DFT results

K2InScI6 (No. 146) by HSE06 hybrid DFT => density ρ 3.630 g/cm^3, ⟨dNN⟩ 3.081 Å, lattice constant a 8.518 Å, lattice parameter c 21.83 Å, average of the 6 shortest interatomic distances from the Sc site 2.906 Å
Ti2Ni4CdGa (No. 123) by r2SCAN meta-GGA => density ρ 8.037 g/cm^3, ⟨dNN⟩ 2.550 Å, lattice constant a 4.196 Å, lattice parameter c 6.016 Å, average of the 14 shortest interatomic distances from the Cd site 2.791 Å
magnesium aluminum oxide spinel (No. 227), biaxially strained by -1.5% in the (110) plane by HSE06 hybrid DFT => density ρ 3.659 g/cm^3, ⟨dNN⟩ 1.901 Å, shortest bond length from Al to its first coordination sphere 1.895 Å, d_max from Al to its first coordination shell 1.914 Å, strain perpendicular to the (110) plane 0.974 %; vs experiment: unstrained MgAl2O4 (spinel, Fd-3m): density 3.58 g/cm³ (transparent ceramic)
Rb2TiClBr5 (No. 107) by HSE06 hybrid DFT => density ρ 3.628 g/cm^3, ⟨dNN⟩ 2.743 Å, lattice constant a 7.537 Å, lattice parameter c 10.53 Å, average of the 6 shortest interatomic distances from the Ti site 2.478 Å
CaGeSe2O8 (No. 166) by r2SCAN meta-GGA => density ρ 4.054 g/cm^3, ⟨dNN⟩ 1.765 Å, lattice constant a 5.656 Å, lattice parameter c 17.68 Å, average of the 4 shortest interatomic distances from the Se site 1.655 Å
yttrium ruthenate pyrochlore, -0.5% [001] uniaxial strain by r2SCAN meta-GGA => density ρ 6.239 g/cm^3, ⟨dNN⟩ 2.055 Å, shortest bond length from Y to its first coordination sphere 2.199 Å, d_max from Y to its first coordination shell 2.442 Å, average transverse strain 0.151 %
WOBr2I2 (No. 2), P-1 ordering, 57% unlike pairs by r2SCAN+rVV10 => density ρ 5.870 g/cm^3, ⟨dNN⟩ 2.352 Å, lattice constant a 7.007 Å, unit cell dimension b 7.082 Å, lattice parameter c 7.565 Å
Cs2SeCl2Br4 (I4/mmm) by HSE06 hybrid DFT => density ρ 3.792 g/cm^3, ⟨dNN⟩ 2.796 Å, lattice constant a 7.649 Å, lattice parameter c 11.01 Å, average of the 12 shortest interatomic distances from the Cs site 3.854 Å
Na2Nb2SeS5 (No. 8) by r2SCAN meta-GGA => density ρ 3.921 g/cm^3, ⟨dNN⟩ 2.555 Å, lattice constant a 14.38 Å, unit cell dimension b 3.442 Å, lattice parameter c 8.061 Å, angle between the a and c axes of the conventional cell 90.61 °
sodium carbide (No. 71) by r2SCAN meta-GGA => density ρ 1.657 g/cm^3, ⟨dNN⟩ 1.921 Å, lattice constant a 4.118 Å, unit cell dimension b 5.397 Å, lattice parameter c 6.315 Å, shortest interatomic distance involving Na 2.587 Å; vs experiment: a = 4.189 Å (powder, diffraction, on the paper's own axes); NaC (tetragonal, I41/acd): density 1.575 g/cm³
TaSn4S6Se4 (P3m1) by r2SCAN+D3(BJ) => density ρ 5.485 g/cm^3, ⟨dNN⟩ 2.594 Å, lattice constant a 3.664 Å, lattice parameter c 30.30 Å, average of the 6 shortest interatomic distances from the Ta site 2.576 Å
Ag3TlGa2Se6 (C2/m) by r2SCAN meta-GGA => density ρ 7.372 g/cm^3, ⟨dNN⟩ 2.666 Å, lattice constant a 6.781 Å, unit cell dimension b 11.75 Å, lattice parameter c 6.886 Å, angle between the a and c axes of the conventional cell 110.4 °
LiAlC4N4 (No. 215) by DFT (PBEsol) => density ρ 1.093 g/cm^3, ⟨dNN⟩ 1.329 Å, lattice constant a 5.941 Å, average of the 4 shortest interatomic distances from the Al site 1.964 Å
Co3Ir3Al5Ge (No. 35) by r2SCAN meta-GGA => density ρ 10.60 g/cm^3, ⟨dNN⟩ 2.484 Å, lattice constant a 4.132 Å, unit cell dimension b 12.39 Å, lattice parameter c 5.881 Å, average of the 14 shortest interatomic distances from the Ir site 2.738 Å
Y2PdMn3Al4 (No. 115) by r2SCAN meta-GGA => density ρ 4.860 g/cm^3, ⟨dNN⟩ 2.656 Å, lattice constant a 4.199 Å, lattice parameter c 10.79 Å, average Al-site bond length (first coordination sphere) 2.546 Å
Cs2MgSnSe4 (No. 121) by DFT (PBEsol) => density ρ 4.700 g/cm^3, ⟨dNN⟩ 2.806 Å, lattice constant a 8.548 Å, lattice parameter c 7.008 Å, average of the 2 shortest interatomic distances from the Se site 2.601 Å